First-principles data

| Crystal | Space group | System | Theory | Remark | Result | lab value |
|---|---|---|---|---|---|---|
| TiSe$_2$ | R$\bar{3}$m, #166 | +2.4% equibiaxial strain in (0001) | HSE12s | doubtful | theoretical electronic band gap 0.35 eV | unstrained TiSe2 (1T, normal state (1x1x1), P-3m1): band gap 0.08 eV (300 K, ARPES) |
| Li$_3$AcBi$_2$ | P$\bar{3}$m1, #164 | - | DFT-r2SCAN | - | formation energy from the elements -0.90 eV atom⁻¹ | - |